First-principles data

Al2SbP in I-42d; Boltzmann equation in r2SCAN+rVV10; coherence fraction κ_C/(κ_P + κ_C) at 300 K from r2SCAN BTE calculations 0.00 %; lattice thermal conductivity anisotropy ratio κ_max/κ_min at 300 K (BTE, r2SCAN) 1.08; minimum principal component of κ_ph(300 K) from the BTE at the r²SCAN level 30.23 W m⁻¹ K⁻¹; mean phonon Γ/ω at 300 K (r2SCAN BTE) 0.40 %; r2SCAN BTE lattice thermal conductivity at 300 K, averaged over x, y and z 31.93 W m⁻¹ K⁻¹
pentaniobium trisilicide (Nb5Si3) in I4/mcm; r2SCAN; mean atomic volume 16.0 Å³ per atom; vs measured: volume = 16.03 Å³/atom (diffraction)
As3 S6 Y1 in R-3; HSE06; calculated bandgap 2.51 eV
Cd1 H1 Pd3 in Pm-3m, element: H; r2SCAN, harmonic; r2SCAN wavenumber of the lowest Γ-point optical phonon (negative when imaginary) 124 1/cm; highest zone-centre mode frequency from r²SCAN, neglecting LO–TO splitting 350 1/cm; lowest cell-doubling phonon frequency (r2SCAN, negative if imaginary) 69 1/cm; r2SCAN most negative phonon frequency (0 if no imaginary modes) 0 1/cm; upper limit of the r2SCAN phonon spectrum 452 1/cm; centre of gravity of the r²SCAN vibrational density of states 174 1/cm
Ga3 Pd1 Sr2 in P-6m2; r2SCAN; mass per unit volume 5.38 g/cm³; energy relative to the most stable decomposition products 27 meV atom⁻¹; cohesive energy 3.34 eV per atom; electronic DOS g(E_F) 0.64 per eV per atom
Al8 Ca1 Mn4 in I4/mmm; r2SCAN; rigidity modulus 68 GPa; Young's modulus (Y) 160 GPa
As2S5 in Fdd2; perturbation theory (r2SCAN); ion-clamped dielectric constant passed to AMSET 5.4
aluminum telluride (Al2Te3) in Cc; r2SCAN; K_0 26 GPa
Dy2Pd2In in P4/mbm; r2SCAN; formation energy from the elements -0.96 eV per atom
Se3 Zr2 in C2/m, (001) surface plane; r2SCAN+rVV10; surface energy σ 0.74 J/m^2
Ga5SnSb3Te in P1, (203) surface; r2SCAN+rVV10; surface energy σ 0.67 J/m^2
Mg1 Pd2 in Pnma, (210) surface plane; r2SCAN; surface energy σ 1.35 J/m^2
Cd1 Cu2 In2 Se5 in C222_1, (041) surface plane; r2SCAN; surface energy σ 0.43 J/m^2
Ca1 Cu4 P3 in P4/mmm, (113) surface plane; r2SCAN; surface energy σ 0.85 J/m^2
ScPd2 in Fddd; r2SCAN; mean atomic volume 16.6 Å³ per atom
As2 Se1 Y3 in Immm; isotropic Eliashberg theory in r2SCAN; isotropic Eliashberg T_c (r2SCAN, SOC-corrected where applicable) 0.0 K
KCaF3 in Pnma; Boltzmann equation in r2SCAN; mean phonon Γ/ω at 300 K (r2SCAN BTE) 11.98 %
MnP-type zirconium monotelluride; r2SCAN, with independent particles; optical constant k of the film at 365 nm 1.88; Re(ñ) of the film at 365 nm 2.71
Al3 Pd2 Ti1 in P4/mmm; r2SCAN; mass per unit volume 6.36 g/cm³; energy relative to the most stable decomposition products 29 meV atom⁻¹; cohesive energy 4.69 eV per atom; electronic DOS g(E_F) 0.38 per eV per atom
Mn7SiO12 in I41/acd; r2SCAN+U; rigidity modulus 66 GPa; Young's modulus (Y) 178 GPa
O8 Sn1 Ti3 in P2/m; r2SCANh; mean atomic volume 10.7 Å³ per atom
Sc1 Zn12 in I4/mmm, (101) surface plane; r2SCAN; surface energy σ 1.06 J/m^2
Al4(P2S6)3 in C2; r2SCAN+rVV10; formation energy from the elements -0.63 eV per atom
Ag2 Pd5 Sb1 in I4/mmm, (001) surface plane; r2SCAN; surface energy σ 1.30 J/m^2